DFT results

formula  symmetry  case  functional  remark  highest-frequency Γ mode without LO–TO splitting [cm^-1]  measured
AuTa  P4/mmm  at the lattice parameters of TaPt  DFT-PBEsol  without LO-TO splitting  184  -
Ba3O8Sb2  R-3m  -2.4% equibiaxial strain in (0001)  PET-OMat-S (machine-learned potential)  without LO-TO splitting  745  -
wurtzite InP  P63mc  -0.8% uniaxial strain along [11-20]  GFN1-xTB (tight binding)  without LO-TO splitting  338  InP (F-43m): highest zone-centre phonon 304 cm⁻¹ (at room temperature, by Raman scattering, on a single crystal)
ordered Ga0.25Al0.75P0.75Sb0.25  Cm  -  DFT-HSE06  without LO-TO splitting  428  -